Simulation summary

## tetragonal bismuth oxychloride
r2SCAN+rVV10 results
atomic volume: 18.5 Å3/atom
measured: volume = 18.52 Å³/atom (diffraction)

## K4TiSe4 (space group P-43m)
PET-OMAD-S (machine-learned potential) results
atomic volume: 31.9 Å3/atom